Computed values

DFT (PBEsol) run on V2TiO5(010) slab (space group Cmcm), 9.6 Å film finished: theoretical band gap = 0.0 eV
r2SCAN meta-GGA run on ScSeS(100) slab (space group P2_1), 14.7 Å film (remark: doubtful: the cells may differ in a second way, such as a distortion that only some of them made, so their differences needn't come from the stated change) finished: electron affinity χ = 3.8 eV
vdW-DF-C09 run on NaGaAs(001) slab (space group C2/m), 7.1 Å film finished: electron affinity χ = 2.3 eV
SG4 run on LaCoGe3 (space group I4mm), In_Ge (5-fold site), 1 in 15 (remark: doubtful: it includes the strain energy of another functional's geometry) finished: substitution energy = 1.0 eV
r2SCAN+rVV10 run on HfSnTe4 (space group P3m1), In substituting for Sn, 1 in 4 finished: DOS within ~0.4 eV of EF = 0.307 states/eV per atom
HSE06 hybrid DFT run on Pb2SSe (space group Pmmm), As substituting for S (site 1 of 2), 1 in 6 finished: theoretical maximum bandgap in the neighbourhood of the Fermi energy = 0.431 eV, theoretical energy separation between the highest filled and lowest empty states = 0.000 eV [experiment: undoped PbS0.5Se0.5 (alloy, Fm-3m): band gap = 0.33 eV (300 K)]
WC run on NaO (space group Cmce) (remark: doubtful: it includes the strain energy of another functional's geometry) finished: formation energy per atom = -1.1 eV per atom [experiment: Na2O2 (P-62m): formation enthalpy = -510.9 kJ/mol (298 K)]
TM run on rocksalt gallium mononitride, W_Ga, 1 in 16 (remark: doubtful: the moment doesn't fit the electron count, so bands are partly filled on this k-mesh) finished: total magnetic moment per cell = 2.688 μ_B, highest spin magnetic moment among all atomic sites = 1.775 μ_B
HSE06 hybrid DFT run on Pt4GaSn (space group P4/mmm), neutral Pt-on-Ga antisite, 24-atom cell finished: DOS within ~0.4 eV of EF = 0.382 states/eV per atom
HISS run on Mn2AuN (space group R-3m) finished: highest spin magnetic moment among all atomic sites = 3.587 μ_B
DFT (PBEsol) run on YCo2Zn(11-20) slab (space group R3m), 6.0 Å film finished: surface formation energy = 1.8 J m-2
PBEsol+SOC run on LiO (dilithium peroxide) (space group P4_2/mnm), Va_Li (q = 0), 32-atom cell finished: total magnetic moment per cell = 1 μ_B, highest spin magnetic moment among all atomic sites = 0.294 μ_B, largest absolute orbital contribution to an atom's magnetic moment = 0.004 μ_B
DFT (PBEsol) run on TiTa5NiPt (space group Pmm2) finished: formation energy per atom = -0.3 eV per atom
r2SCAN meta-GGA run on KTlSe2 (space group I4/mcm) finished: atomic volume = 30 Å^3/atom
HSE06 hybrid DFT run on MgPdCuO4 (space group Imma), neutral Mg-on-Pd antisite, 28-atom cell finished: theoretical maximum bandgap in the neighbourhood of the Fermi energy = 0.851 eV, theoretical energy separation between the highest filled and lowest empty states = 0.851 eV, total magnetic moment per cell = 6 μ_B, highest spin magnetic moment among all atomic sites = 0.857 μ_B
r2SCAN meta-GGA run on CdAl4SbAs3Se (space group Pm) (remark: doubtful: it includes the strain energy of another functional's geometry) finished: formation energy per atom = -0.6 eV per atom